Relaxed structures from a DFT study of Si (Fd-3m) with In on 0.781% of the Si sites (3.9×10²⁰ cm⁻³); periodic array of neutral dopants, at the undoped r2SCAN lattice

They can include metastable forms, forms that only their symmetry keeps from distorting, and reference structures, such as a clean host or a free molecule. Many lattices were held, and may come from another functional.

A doped cell (1 In and 127 Si atoms), relaxed in r2SCAN on the undoped crystal's lattice:
128
Lattice="0 10.8887 10.8887 10.8887 0 10.8887 10.8887 10.8887 0" pbc="T T T"
Si 0.657 0.69 0.704
Si 3.393 3.426 0.704
Si 6.123 6.124 0.678
Si 8.848 8.849 0.678
Si 3.403 0.681 3.403
Si 0.681 3.403 3.402
Si 6.123 3.401 3.402
Si 3.405 6.125 3.403
Si 8.847 6.125 3.403
Si 6.123 8.849 3.404
Si 11.571 8.849 3.402
Si 8.847 11.567 3.403
Si 4.764 4.764 4.763
Si 7.485 7.487 4.765
Si 10.208 10.208 4.763
Si 12.93 12.93 4.764
Si 6.125 0.68 6.124
Si 3.403 3.403 6.124
Si 8.848 3.401 6.127
Si 0.681 6.125 6.125
Si 6.123 6.126 6.127
Si 11.571 6.124 6.127
Si 3.393 8.824 6.102
Si 8.846 8.849 6.127
Si 14.292 8.847 6.124
Si 6.148 11.579 6.102
Si 11.569 11.569 6.124
Si 8.847 14.291 6.125
Si 7.486 4.764 7.485
Si 4.761 7.489 7.489
Si 10.208 7.485 7.485
Si 7.482 10.211 7.489
Si 12.93 10.208 7.486
Si 10.208 12.93 7.486
Si 15.653 12.931 7.486
Si 12.93 15.652 7.486
Si 8.847 0.681 8.847
Si 6.125 3.403 8.847
Si 3.403 6.125 8.847
Si 8.847 6.125 8.845
Si 14.291 6.125 8.847
Si 0.657 8.824 8.837
Si 11.569 8.847 8.847
Si 17.014 8.847 8.847
In 3.403 11.569 8.847
Si 8.847 11.569 8.847
Si 14.291 11.569 8.847
Si 6.148 14.315 8.837
Si 11.569 14.292 8.847
Si 8.847 17.014 8.849
Si 11.546 3.426 8.857
Si 6.148 8.824 8.857
Si 10.193 4.779 10.206
Si 7.501 7.471 10.206
Si 12.93 7.486 10.208
Si 10.208 10.208 10.208
Si 15.653 10.208 10.208
Si 7.482 12.928 10.205
Si 12.93 12.931 10.208
Si 18.375 12.93 10.208
Si 10.208 15.653 10.209
Si 15.652 15.652 10.208
Si 12.933 18.378 10.205
Si 4.857 10.115 10.301
Si 8.847 3.403 11.569
Si 6.125 6.125 11.569
Si 11.569 6.124 11.569
Si 3.412 8.824 11.593
Si 8.847 8.847 11.569
Si 14.291 8.847 11.57
Si 6.148 11.56 11.593
Si 11.569 11.569 11.57
Si 17.014 11.569 11.57
Si 8.846 14.289 11.567
Si 14.292 14.292 11.57
Si 11.571 17.015 11.567
Si 12.933 4.779 12.945
Si 10.209 7.486 12.93
Si 15.653 7.485 12.931
Si 7.501 10.21 12.945
Si 12.93 10.208 12.93
Si 18.375 10.208 12.931
Si 4.761 12.928 12.927
Si 10.208 12.931 12.931
Si 15.652 12.93 12.93
Si 21.082 12.928 12.945
Si 7.485 15.651 12.929
Si 12.93 15.653 12.931
Si 18.374 15.652 12.93
Si 10.209 18.376 12.929
Si 15.65 18.36 12.945
Si 12.933 21.1 12.927
Si 8.847 6.125 14.291
Si 6.125 8.847 14.291
Si 11.569 8.847 14.292
Si 8.847 11.571 14.291
Si 14.291 11.569 14.291
Si 11.571 14.289 14.293
Si 17.014 14.291 14.292
Si 14.289 17.014 14.291
Si 12.933 7.471 15.638
Si 10.193 10.21 15.638
Si 18.39 12.928 15.638
Si 15.65 15.667 15.638
Si 15.65 10.211 15.656
Si 7.486 12.931 15.652
Si 12.933 12.928 15.656
Si 10.209 15.651 15.654
Si 21.097 15.652 15.653
Si 12.93 18.374 15.652
Si 18.374 18.375 15.653
Si 15.652 21.097 15.652
Si 8.847 8.847 17.014
Si 11.546 11.56 16.99
Si 14.301 14.315 16.99
Si 17.014 17.013 17.014
Si 12.837 10.115 18.282
Si 15.745 13.023 18.282
Si 10.212 12.928 18.377
Si 12.933 15.649 18.377
Si 18.39 15.667 18.377
Si 15.652 18.375 18.375
Si 21.082 18.36 18.377
Si 18.375 21.097 18.375
Si 15.65 15.649 21.094
Si 18.375 18.374 21.097
Si 21.1 21.1 21.094
Si 12.837 13.023 21.19
